Calculated properties

formula, symmetry, system, method, result, experiment
TaIrCo₄, "F4̄3m, #216", -, DFT-PBEsol, lattice parameter a 6.579 Å; density 14.20 g/cm^3; mean nearest-neighbor separation 2.452 Å; d_min(Co–first shell) 2.314 Å; longest center-to-vertex distance in the Co coordination polyhedron 2.338 Å, -
Ti₂PdAuGa₄, "Amm2, #38", -, DFT (r2SCAN), lattice parameter a 6.413 Å; length of lattice vector b 3.936 Å; cell length c 10.22 Å; density 8.727 g/cm^3; mean nearest-neighbor separation 2.556 Å, -
InCrO₂, "C2/m, #12", ε_biax = +0.75% in the (010) plane, DFT (r2SCAN), lattice parameter a 5.189 Å; length of lattice vector b 2.990 Å; cell length c 6.806 Å; density 6.457 g/cm^3; mean nearest-neighbor separation 2.072 Å; d_min(In–first shell) 2.273 Å, -
Cd₃ZnS₃Te, "P3m1, #156", external pressure of 4 GPa, DFT (r2SCAN), lattice parameter a 4.078 Å; cell length c 13.63 Å; density 5.296 g/cm^3; mean nearest-neighbor separation 2.462 Å, -
ScAgHfS₄, "Imma, #74", uniaxial [010] strain of -3%, hybrid DFT (HSE06), lattice parameter a 7.539 Å; length of lattice vector b 7.378 Å; cell length c 10.92 Å; density 5.025 g/cm^3; mean nearest-neighbor separation 2.514 Å; d_min(Hf–first shell) 2.528 Å, -
C₆H₁₅N₃O₇, "P2₁, #4", external pressure of 1.5 GPa, r2SCAN+D3(BJ), lattice parameter a 7.300 Å; length of lattice vector b 5.332 Å; density 1.650 g/cm^3; mean nearest-neighbor separation 1.119 Å; d_min(H–first shell) 1.021 Å; relative volume change -6.598 %, "C6H15N3O7 (P21): a = 7.851, b = 5.441, c = 12.806 Å (X-ray diffraction, on the paper's own axes)"
Hf₃Ge₂, "P4/mbm, #127", -, DFT (r2SCAN), lattice parameter a 7.115 Å; cell length c 3.704 Å; density 12.06 g/cm^3; mean nearest-neighbor separation 2.702 Å; d_min(Ge–first shell) 2.630 Å; longest center-to-vertex distance in the Ge coordination polyhedron 2.843 Å, "a = 7.06, c = 3.72 Å (U3Si2 type)"
MgTe, F-43m, -1.5% uniaxial strain along [111], DFT (r2SCAN), lattice parameter a 6.447 Å; density 3.767 g/cm^3; mean nearest-neighbor separation 2.783 Å; d_min(Te–first shell) 2.783 Å; longest center-to-vertex distance in the Te coordination polyhedron 2.795 Å; mean transverse normal strain 0.425 %, "unstrained MgTe (phase not stated): density = 3.86 g/cm³ (hexagonal); unstrained MgTe (zincblende, F-43m): a = 6.42 Å"
MgCd₃Se₃Te, "Pmm2, #25", ε_biax = +0.5% in the (001) plane, DFT (r2SCAN), lattice parameter a 4.082 Å; length of lattice vector b 5.779 Å; cell length c 8.125 Å; density 6.290 g/cm^3; mean nearest-neighbor separation 2.822 Å; d_min(Cd–first shell) 2.834 Å, -
ZrSnSSe₃, -, two-dimensional structure, DFT (r2SCAN), lattice parameter a 3.771 Å; length of lattice vector b 6.691 Å; mean nearest-neighbor separation 2.611 Å; geometric thickness (center to center of the outermost atoms) 3.118 Å; d_min(Sn–first shell) 2.649 Å; longest center-to-vertex distance in the Sn coordination polyhedron 2.883 Å, -
C₁₀H₆As₄O₄, "Fmmm, #69", ε_biax = +2.4% in the (001) plane, r2SCAN+D3(BJ), lattice parameter a 6.641 Å; length of lattice vector b 12.16 Å; cell length c 18.09 Å; density 2.228 g/cm^3; mean nearest-neighbor separation 1.272 Å; d_min(H–first shell) 0.974 Å, -
Mg₂Hg₃S₅, "I4̄m2, #119", -, DFT (r2SCAN), lattice parameter a 4.138 Å; cell length c 28.77 Å; density 5.466 g/cm^3; mean nearest-neighbor separation 2.497 Å, -